At the PET-MAD-S 1.6 (machine-learned potential) level, Zn5Be3S7Se (#156) shows an E_form of -1.0 eV atom⁻¹.

According to BEEF-vdW, Ga3BP4 (#160) (remark: without LO-TO splitting) has a highest-frequency Γ mode without LO–TO splitting of 708 cm⁻¹.

According to GGA-PBEsol, Sn4Ag2Pd (#166) (same cell size and shape as PdCu2Sn4) has a density of states N(E) averaged over approximately E_F ± 0.2 eV of 0.363 states/eV per atom.

Experiment gives CuGaO2 (R-3m) a volume of 11.32 Å³/atom (diffraction). According to PET-OMAD-S (machine-learned potential), copper gallium oxide (CuGaO2) (#122) has a mean atomic volume of 12 A^3/atom.

At the vdW-DF-C09 level, InAgSTe (#9) (remark: doubtful: the gap is so narrow that the bands may be inverted) shows a hole conductivity effective mass (directional harmonic mean) of 0.123 m₀.

According to HSE, Cd2Zn4S3Se3 (P3m1) (+0.5% biaxial strain in the (10-10) plane) (remark: without LO-TO splitting) has a highest-frequency Γ mode without LO–TO splitting of 321 cm⁻¹.

At the r²SCAN+D3(BJ) level, ZnBiI (Cmcm) (+0.8% uniaxial strain along [001]) shows a softest optical mode frequency at q = 0 (negative if unstable) of 13.18 cm⁻¹.

According to r²SCAN, ZnPd2Ti (#139) has an in-plane ρλ product of 56.48 10⁻¹⁶ Ω m² and a ρ_0 × λ (∥ c) of 36.76 10⁻¹⁶ Ω m².

At the PET-MAD-S 1.6 (machine-learned potential) level, LuSc5N6 (P-3m1) shows a mean atomic volume of 12 A^3/atom.

According to r²SCAN, AuAg2 (#63) (same cell size and shape as Ag2In) has a λ_e-ph of 0.287 and an average distance an electron travels between collisions at 300 K of 19.62 nm.

According to r²SCAN+rVV10, AlCoGe (#129) ((110) in-plane biaxial strain of +2%, no out-of-plane cell relaxation) has a calculated energy band gap of 0.0 eV.

According to GGA-PBEsol, InLuYF7 (#38) has a mean atomic volume of 17 A^3/atom.

At the HSE level, CoSrSi (#129) shows a mean atomic volume of 23 A^3/atom.

According to TPSS, Ag2LaGeSi (#107) (biaxial ε_∥ = +2.4%, (001) plane) has a density of states N(E) averaged over approximately E_F ± 0.2 eV of 0.283 states/eV per atom.

At the r²SCAN level, SnPb2STe2 (#156) (remark: without LO-TO splitting) shows a highest-frequency Γ mode without LO–TO splitting of 178 cm⁻¹.

According to LDA, Zn2Pt6N (#123) has a density of states N(E) averaged over approximately E_F ± 0.2 eV of 0.516 states/eV per atom.